[hybrid DFT (HSE06)] Ag3NiCu2Sn2 [Amm2]: formation energy = 0.0 eV per atom
[DFT (r2SCAN)] SnGe4C [I-4m2], +1.5% biaxial strain in the (001) plane, other dimensions held: mean distance to the nearest neighbour = 2.348 Å, shortest distance from C to its first shell of neighbours = 2.215 Å, longest distance from C to its first shell of neighbours = 2.215 Å
[PET-MAD-S 1.6 (machine-learned potential)] niobium gallium carbide MAX phase, biaxial ε_∥ = -1.2%, (11-20) plane (remark: without LO-TO splitting): highest zone-center phonon frequency = 623 cm⁻¹
[SevenNet-0 (machine-learned potential)] orthorhombic TiNbMo [Imma, orthorhombic]: shear modulus (Hill average) = 32.88 GPa, Young's modulus (Hill average) = 93.03 GPa, Poisson's ratio (Hill average) = 0.415, longitudinal speed of sound in a polycrystal = 5.589 km/s, transverse speed of sound in a polycrystal = 2.135 km/s, elastic Debye temperature = 274.3 K
[hybrid DFT (HSE06)] orthorhombic Mg2Rh3In [Cmmm, orthorhombic], uniaxial [100] strain of -0.75%: density of states within about 0.2 eV of the Fermi level = 0.315 states/eV per atom, energy relative to the unstrained cell = 0.496 meV/atom, uniaxial stress, positive in tension = -1.462 GPa
[SevenNet-l3i5 (machine-learned potential)] monoclinic GdGeO [C2/m, monoclinic]: shear modulus (Hill average) = 43.97 GPa, Young's modulus (Hill average) = 114.3 GPa, highest zone-centre vibration of the computed cell = 433.7 cm⁻¹, Poisson's ratio (Hill average) = 0.300, longitudinal speed of sound in a polycrystal = 4.550 km/s, transverse speed of sound in a polycrystal = 2.433 km/s
[PET-OMat-S (machine-learned potential)] rhombohedral CuAlGe2O6 [R3, rhombohedral], pressure: 8 GPa (remark: without LO-TO splitting): highest zone-center phonon frequency = 713 cm⁻¹
[BEEF-vdW] VGa [Cmcm]: volume = 14 Å³ per atom
[vdW-DF] rhombohedral Sc2TeS [R3m, rhombohedral], biaxial ε_∥ = -2%, (11-20) plane: volume = 22 Å³ per atom
[HISS+SOC] orthorhombic Ti2WMoS2Se6 [Pmm2, orthorhombic], biaxial ε_∥ = +1%, (010) plane: calculated band gap = 0.0 eV
[rVV10] trigonal HfZr4S3Se7 [P3m1, trigonal]: volume = 25 Å³ per atom
[DFT-PBEsol] tetragonal NaLaYAg [P4mm, tetragonal]: bulk modulus = 25 GPa
[OFR2] hexagonal YRu2Ga3 [P6/mmm, hexagonal]: density of states within about 0.2 eV of the Fermi level = 1.054 states/eV per atom
[hybrid DFT (HSE06)] tetragonal CaMgZn [I4mm, tetragonal] (remark: doubtful: it relaxed to a cell whose proportions differ from the given one's by over 8%; without LO-TO splitting): highest zone-center phonon frequency = 194 cm⁻¹
[DFT (LDA)] hexagonal Zn3Si [P63/mmc, hexagonal]: density of states within about 0.2 eV of the Fermi level = 0.358 states/eV per atom
[LAK] rock-salt titanium nitride [Fm-3m, cubic], biaxial ε_∥ = +1.2%, (111) plane: volume = 10 Å³ per atom [experimental value: unstrained TiN (Fm-3m): volume = 9.51 Å³/atom (diffraction)]
[hybrid DFT (HSE06)] VPd [Pmma], +0.75% uniaxial strain along [100]: volume = 14 Å³ per atom
[PET-MAD-S 1.6 (machine-learned potential)] tetragonal magnesium indium telluride [P-42m, tetragonal]: shear modulus (Hill average) = 14.53 GPa, Young's modulus (Hill average) = 37.02 GPa, elastic constant C11 = 40.82 GPa, elastic constant C12 = 25.06 GPa, elastic constant C13 = 19.96 GPa, elastic constant C33 = 36.05 GPa
[r2SCAN+D3(BJ)] 1T-hafnium disulfide, biaxial ε_∥ = +1.5%, (0001) plane: strain normal to the (0001) plane = -0.668 %
[EAM (force field)] FeCu3 [P4/mmm] (remark: doubtful): bulk modulus = 130 GPa
[DFT (LDA)] Rb2AuH5 [I4mm]: mean electronic relative permittivity = 3.386, long-wavelength refractive index (mean over directions) = 1.840
[hybrid DFT (HSE06)] tetragonal Zr3Pd4Bi2As2 [I-42m, tetragonal]: volume = 22 Å³ per atom
[DFT-PBEsol] CrGa2S4 [P-3m1]: net magnetic moment = 0.5 μB per atom
[DFT-PBEsol] monoclinic Zn5CdTe5Se [Cm, monoclinic]: mean electron effective mass = 0.08 electron masses
[PET-OMat-S (machine-learned potential)] tetragonal CaMg2Ag3 [P4/mmm, tetragonal]: volume = 21 Å³ per atom
[TM] tetragonal Ru3RhSn8 [P422, tetragonal]: density of states within about 0.4 eV of the Fermi level = 0.570 states/eV per atom, energy of mixing from RuSn2 and RhSn2 in the I4/mcm structure = -3.237 meV/atom
[DFT-PBEsol] tetragonal Ca2OTe [P4/nmm, tetragonal]: shear modulus (Hill average) = 19.56 GPa, Young's modulus (Hill average) = 52.63 GPa, elastic constant C11 = 85.95 GPa, elastic constant C12 = 81.58 GPa, elastic constant C13 = 19.27 GPa
[DFT-PBEsol] Mg2CdSe2Te [Cmc21]: formation energy = -0.9 eV per atom
[DFT (r2SCAN)] phenacite-type germanium nitride, biaxial ε_∥ = -1%, (10-10) plane: energy relative to the unstrained cell = 2.878 meV/atom, mean in-plane stress, positive in tension = -3.774 GPa
[PET-OMAD-S (machine-learned potential)] tetragonal Y3Rh2Ag [P4/mmm, tetragonal]: lowest optical phonon at the zone centre (negative if imaginary) = 59.90 cm⁻¹
[r2SCAN+D3(BJ)-ATM] hexagonal BiTeF [P63mc, hexagonal]: formation energy = -1.2 eV per atom
[PET-OMat-S (machine-learned potential)] monoclinic PbSnSSe [P2/m, monoclinic], -1.5% strain along the [100] axis, no transverse cell relaxation (remark: without LO-TO splitting): highest zone-center phonon frequency = 197 cm⁻¹